compound & space group & system & method & remark & result & measured \\
\hline
monoclinic Ca2Bi2O7 & C2/m & - & HSE06 & - & theoretical band gap 2.53 eV & - \\
HfZr2PtSe8 & P1 & - & HSE06+D3(BJ) & - & theoretical band gap 1.03 eV & - \\
rhombohedral Hg2Mg5S4Se3 & R3m & under biaxial strain of +4.5% in the (11-20) plane, other dimensions fixed & HSE06 & - & nearest-neighbor distance averaged over all atoms 2.587 Å; minimum distance from S to its nearest neighbors 2.531 Å; longest S bond length in the first coordination shell 2.651 Å & - \\
rhombohedral Fe6IrGa & R-3m & - & PET-OMat-S (machine-learned potential) & - & compression modulus 142 GPa & - \\
orthorhombic Ca8Pd5AuZn2 & Fmm2 & Fmm2 chemical order, 17% hetero-pairs & PBEsol & - & theoretical band gap 0.00 eV & - \\
trigonal CsCrTeO6 & P312 & external pressure of 5 GPa & PBEsol & - & mean atomic volume 15.2 Å³/atom & - \\
monoclinic Na2CaHfTe4 & P2/m & biaxially strained by +1% in the (010) plane & HSE06 & - & theoretical band gap 0.86 eV & - \\
BeSiP2 & Amm2 & - & PET-OMat-S (machine-learned potential) & - & mean atomic volume 16.8 Å³/atom & - \\
monoclinic hafnium titanate (HfTiO4) & Pm & using the HfZrO4 cell parameters & QSGW & - & theoretical Eg^dir 4.854 eV & - \\
orthorhombic ZrSi2O6 & C222 & external pressure of 5 GPa & r2SCAN & doubtful & hole eff. mass (directional harmonic avg.) 1.732 m_e & - \\
hexagonal InGaS3 & P61 & - & M08-SO & - & theoretical Eg^dir 5.198 eV & band gap 2.73 eV (imaging spectroscopic ellipsometry) \\
tetragonal WTa5Ti2 & P-4m2 & - & LDA & - & mean atomic volume 16.9 Å³/atom & - \\
hexagonal La4InGaN2 & P-6m2 & - & PBEsol & - & lowest ω_opt(Γ) (< 0 if imaginary) 23.27 cm-1 & - \\
γ-tungsten trioxide & - & shear strain of +1.5% between the [010] and [001] directions & MACE-MPA-0 (machine-learned potential) & doubtful: the cells may differ in a second way, such as a distortion that only some of them made, so their differences needn't come from the stated change & strain energy Es 0.343 meV/atom & - \\
rock-salt erbium phosphide & - & - & WC & not the ground state; doubtful: the run may have ended in a false, metastable or unconverged electronic or spin state & density of electronic states g(E) within roughly 0.2 eV on either side of the Fermi level 8.389 states/eV per atom; mean Fermi velocity ⟨vF⟩ 0.356 10⁵ m/s; spin polarisation of the electronic states near the Fermi level -95.82 %; largest single-site spin moment (m_max) 2.675 μ_B & ordered moment 5.7 μB (powder, for Er, neutron diffraction) \\
Zr5BSn3 & P63/mcm & +1% uniaxial strain along [1-100] & r2SCAN & - & mean atomic volume 20.6 Å³/atom & - \\
tetragonal Sr2HfNbS6 & P4/mmm & - & r2SCAN+rVV10 & doubtful: it includes the strain energy of another functional's geometry & formation energy per atom -1.81 eV per atom & - \\
zinc chloride (ZnCl2) & - & 2D sheet, in-plane εxx = εyy = -0.75% & PBEsol & - & nearest-neighbor distance averaged over all atoms 2.438 Å; thickness t measured between outermost atomic centres 2.747 Å; minimum distance from Cl to its nearest neighbors 2.438 Å; longest Cl bond length in the first coordination shell 2.438 Å & - \\
orthorhombic Ta7In & Cmmm & - & LAK & - & density of electronic states g(E) within roughly 0.2 eV on either side of the Fermi level 0.745 states/eV per atom & - \\
tetragonal GeSiC & I-4m2 & under biaxial strain of +3% in the (001) plane, other dimensions fixed & r2SCAN & doubtful: the gap is so narrow that the bands may be crossed or inverted & theoretical Eg^dir 0.197 eV & - \\
monoclinic ZrTiGeSi3 & C2 & - & PBEsol & - & mean atomic volume 15.5 Å³/atom & - \\
tetragonal Rb3NiO2 & P42/mnm & uniaxial strain ∥ [110]: +2.25% & HSE06 & - & net magnetic moment μ 0.17 μB/atom & - \\
tetragonal Co4Si5 & I4/mmm & - & PBEsol+DMFT & - & theoretical band gap 0.00 eV & - \\
monoclinic Sr2TiNbO6 & C2/m & - & PBEsol+SOC & - & density of electronic states g(E) within roughly 0.2 eV on either side of the Fermi level 0.205 states/eV per atom & - \\